Calculated properties

At the PET-OMat-S+D3(BJ) (machine-learned potential) level, CuSiO3 (Pmma) (-1.5% uniaxial strain along [010]) (remark: not the ground state) shows a volume of 11.5 Å³ per atom. Measurements on unstrained CuSiO3 (R-3) find a volume of 15.50 Å³/atom (diffraction).

At the rVV10 level, tin selenide (P2₁/m, #11) shows a volume of 28.5 Å³ per atom. Experimentally, SnSe (Fm-3m) has a volume of 27.27 Å³/atom (diffraction).

According to HSE06, Ti₄ZrN₄ (I4/m, #87) has a volume of 10.9 Å³ per atom.

According to HSE06+D3(BJ), Zr₃SeTe₅ (P3m1, #156) (biaxial ε∥ = +0.8%, (0001) plane) has a volume of 27.5 Å³ per atom.

At the vdW-DF3-opt1 level, sodium bismuth titanate (P4mm, #99) shows a volume of 12.2 Å³ per atom.

At the HSE06 level, cobalt hexafluorozirconate (R3̄, #148) shows a volume of 16.5 Å³ per atom. As measured, CoZrF6 (R-3) has a volume of 15.07 Å³/atom (diffraction).

According to BLYP, Ba₂LuAsO₆ (Fm3̄m, #225) has a volume of 14.4 Å³ per atom.

At the PET-OMat-S (machine-learned potential) level, Mo₂Al (Cmcm, #63) shows a volume of 15.6 Å³ per atom.

At the AM05 level, platinum monoboride (P4/nmm, #129) shows a volume of 11.3 Å³ per atom. When PtB (P63/mmc) is measured, the volume is 9.91 Å³/atom (diffraction).

According to r2SCAN+SOC, ordered ZnSn₀.₅Si₀.₅Sb₀.₅As₁.₅ (P1, #1) has a volume of 24.8 Å³ per atom.

At the vdW-DF3-opt2 level, Rb₂Pb₂STe₂ (C2/m, #12) shows a volume of 40.2 Å³ per atom.

According to HSE06, Sn₃Si₄C₃ (R3m, #160) (biaxial ε∥ = +2%, (0001) plane) has a volume of 18.3 Å³ per atom.

At the HSE06 level, ordered LaZnAs₀.₅P₀.₅ (C2/m, #12) shows a volume of 21.7 Å³ per atom.

At the LDA level, Al2PAs (P-4m2) (-2.4% uniaxial strain along [001]) shows a volume of 21.0 Å³ per atom.

At the r²SCAN level, ordered Cd₀.₇₅Zn₀.₂₅Se₀.₇₅Te₀.₂₅ (Cm, #8) (-0.75% strain applied along the [100] axis) shows a volume of 28.7 Å³ per atom.

At the HSE12s level, SbTe₂ (C2/m, #12) shows a volume of 32.3 Å³ per atom.